DFT results

Crystal; Symmetry; Case; expt.; Theory; Remark; Result
Ni2GaS3; Cm; Cm order; -; PET-OMat-S (machine-learned potential); -; "aggregate shear-wave velocity VS 2.812 km/s; θD from elastic constants 366.0 K"
1T-titanium diselenide; P3̄m1; -0.75% [112̄0] uniaxial strain; -; r2SCAN+D3(BJ); -; strain averaged over the two transverse directions 0.177 %
SnHg₃S₄; P4̄3m; -; -; TASK; -; conduction-band effective mass 0.69 m_0
Nb5B6; Cmmm; -2.4% biaxial strain in the (100) plane; -; r2SCAN; -; "a-axis length 3.195 Å; b 22.25 Å; cell length c 3.224 Å; mass per unit volume 7.672 g/cm3; nearest-neighbor distance averaged over all atoms 2.081 Å; minimum distance from B to its nearest neighbors 1.762 Å"
Pt₃Cu₂Al; Cmmm; -; -; SevenNet-0 (machine-learned potential); without LO-TO splitting; highest-frequency Γ mode without LO–TO splitting 307 cm⁻¹
In₄Sb₂Se₉; Cm; -; -; rev-vdW-DF2; -; V/N 26.2 Å³/atom
Fe3Al; Fm-3m; -; ordered moment = 2.14 μB (ordered bcc, for Fe, Fe site with eight Fe neighbours); SCAN+rVV10; -; "average DOS within approximately ±0.2 eV of the Fermi level 0.987 states/eV per atom; average electron speed at the Fermi level 2.875 10⁵ m/s; spin polarization ratio near the Fermi energy -64.40 %; highest spin moment of any atom 2.556 Bohr magnetons"
Li₂SiSO₆; R3; -; -; PBE0+SOC; -; "C33 138.9 GPa; C44 23.72 GPa; Hill-averaged Poisson ratio 0.255"
monoclinic zinc tungstate; -; -; volume = 11.03 Å³/atom (diffraction); PBEsol; -; V/N 11.0 Å³/atom
FePtNi₁₄; Amm2; (100) in-plane biaxial strain of -2.25%; -; MACE-MPA-0 (machine-learned potential); -; "ΔE vs. the undeformed cell 17.43 meV atom⁻¹; avg. in-plane stress (+ = tension) -11.61 GPa"
NaMgSb; P4/nmm; +2% [110] uniaxial strain; -; LDA; -; "hole effective mass (harmonic mean over directions) 0.388 m_0; ΔE vs. the undeformed cell 0.924 meV atom⁻¹; σ (uniaxial, tension positive) 0.658 GPa"
Eu₂Pd₂Al; Fdd2; -; -; PBEsol; -; E_f -0.76 eV per atom